Formula	Symmetry	System	lab value	Theory	Remark	Result
orthorhombic Na2Te3	#64	-	-	PBE+D3	doubtful: it relaxed to a cell whose proportions differ from the given one's by over 8%	hole mass (harmonic mean over directions) 0.413 m_e
hexagonal NbP (niobium phosphide)	#187	-	-	optB88-vdW	-	volume 16.2 Å³ per atom
HfSSe	P2/m	-	-	PBE+D3(BJ)	without LO-TO splitting	highest zone-center phonon frequency 310 cm⁻¹
orthorhombic ordered Sn0.5Si0.5O2	#65	-	-	MS2	-	calculated smallest direct gap 2.553 eV
tetragonal ordered Sc0.5Al0.5N	#123	(100)-plane biaxial strain: -1.2%	-	revPBE	-	volume 10.1 Å³ per atom
orthorhombic ordered W0.5Mo0.5O3	#74	pressurized to 4.5 GPa	-	r2SCAN	-	lattice constant a 7.447 Å; lattice constant b 7.448 Å; lattice constant c 7.881 Å; density 5.710 g/cm³; mean distance to the nearest neighbour 1.807 Å; longest distance from Mo to its first shell of neighbours 1.886 Å
CrCl3 (chromium trichloride)	-	isolated sheet, biaxially strained in plane by +2%	-	LDA	-	largest spin moment on one atom 2.662 μB; energy relative to the unstrained cell 3.766 meV/atom; mean in-plane stress, positive in tension 0.998 N/m
α-Sn	Fd-3m	-	bulk modulus = 43 GPa (diamond cubic (alpha))	PBE	-	bulk modulus 36 GPa
InAlPAs	Pmm2	+1% uniaxial strain along [100]	-	PBEsol+D3(BJ)	-	mean electron effective mass 0.10 electron masses
monoclinic ordered PbI0.25Br1.75	#8	-	-	AM05	-	hole mass (harmonic mean over directions) 1.371 m_e
monoclinic CdSnO3 (cadmium metastannate)	#12	-	CdSnO3 (perovskite): band gap = 3.0 eV	HSE06@PBE	-	calculated band gap 2.23 eV
kyawthuite (bismuth antimonate)	-	[010], [001] shear strain component = +2.4%	-	PBEsol	-	calculated smallest direct gap 2.740 eV
monoclinic ordered GaP0.875Sb0.125	#8	under uniaxial strain of +3% in the [010] direction	-	GFN1-xTB (tight binding)	-	volume 23.5 Å³ per atom
rhombohedral Li8PbO6 (octalithium plumbate)	#148	under uniaxial strain of -1.6% in the [0001] direction	-	PBEsol	-	energy relative to the unstrained cell 1.238 meV/atom; uniaxial stress, positive in tension -2.309 GPa
monoclinic SnGeSeTe	#6	[100], [010] shear strain component = +1.8%	-	GW (G0W0@PBEsol)	-	calculated smallest direct gap 0.866 eV
wurtzite cadmium(II) oxide	-	-	CdO (rocksalt, Fm-3m): highest zone-centre phonon = 262 cm⁻¹ (infrared measurements)	PBE	without LO-TO splitting	highest zone-center phonon frequency 432 cm⁻¹